Task: estimate the GFN1-xTB (tight binding) result for wurtzite GaP (P6_3mc).
Answer: volume 23 Å^3/atom
In experiments on GaP (F-43m), the volume is 20.24 Å³/atom (diffraction).

Q: What does AM05 give for TiTaCu6 (Pmm2)?
A: The volume is 12 Å^3/atom.